We ran r2SCAN on tetragonal CuZn₂Au₃Si₂Te₈ (110) (P4̄) (remark: may be polar) and found that its surface formation energy is 0.28 J m-2.

When hexagonal AgCd₃ (101̄1) (P6̄m2) is calculated with r2SCAN, the surface formation energy is 0.64 J m-2.

When monoclinic SrLu₃AlSiO₉ (P2₁/c) is calculated with r2SCAN, the formation energy is -3.55 eV per atom.

We ran r2SCAN on orthorhombic NiAlSi (011) (Cmce) (no spin) and found that its surface formation energy is 1.40 J m-2.

When β-In₂S₃ (temperature: 900, bands: hse06, carriers: holes, doping: 19) is calculated with phonons at Γ and the response to a field (r2SCAN), the AMSET input static dielectric constant ε_0 is 12.6 and the effective polar optical phonon energy is 36 meV.

When hexagonal Cu₃Ta₇O₁₉ (P6₃/m) is calculated with r2SCAN+U, the clamped-ion dielectric permittivity ε(∞) is 5.73 and the lowest optical phonon frequency at Γ is -5 cm-1.

When hexagonal BeWN₂ (P6₃mc) is calculated with r2SCAN+rVV10, the bulk modulus B_0 is 311 GPa.

We ran strained cells' stresses (r2SCAN+rVV10) on tetragonal NaIn₅Te₈ (I4̄m2) (temperature: 600, bands: hse06, carriers: holes, doping: 19) and found that its P-wave modulus (AMSET input) is 38 GPa.

When trigonal (NH₄)₃Pb₃BiTe₄F₄ (P3m1) is calculated with HSE06 with spin-orbit coupling, the fraction of the CBM spin texture along a single axis (HSE06) is 50 %, the HSE06 spin splitting at the conduction band minimum is 68 meV, the HSE06+SOC band gap is 0.08 eV, the fraction of the valence-band-edge spin texture along a single axis (HSE06) is 50 %, the spin splitting at the top of the valence band with the HSE06 hybrid functional is 82 meV and the HSE06 k-linear spin-splitting coefficient at the VBM is 2.53 eV Å.

When trigonal CoCuAl₃ (P3m1) is calculated with r2SCAN, the formation energy is -0.37 eV per atom.

When rhombohedral Mg₃Ni₄O₈ (R3̄m) is calculated with r2SCAN+U, the bulk modulus B_0 is 172 GPa.

When cubic BaNi₂P₈ (Fm3̄m) is calculated with r2SCAN, the highest Γ-point phonon frequency without LO–TO splitting is 516 cm-1 and the frequency of the lowest-lying optical mode is -288 cm-1.

When hexagonal Li₂O₂ (P6̄2m) is calculated with r2SCAN, the calculated band gap is 2.54 eV. Measurements on Li2O2 (P63/mmc) find an optical gap of 3.0 eV (powder, 295 K, UV/Vis diffuse reflectance).

We ran r2SCAN on trigonal Li₅Ag₄Sb₃ (P3m1) and found that its formation energy is -0.40 eV per atom.

When cubic Li₃Pt₄Al (211) (Im3̄m) is calculated with r2SCAN, the work function Φ is 4.03 eV.

We ran r2SCAN+rVV10 on trigonal Bi₂In₂Se₅ (P3̄m1) and found that its ρ_calc is 7.09 g/cm³, its energy above the lowest-energy combination of other phases is 59 meV per atom, its cohesive energy per atom is 3.14 eV per atom and its density of states at the Fermi level is 0.16 per eV per atom.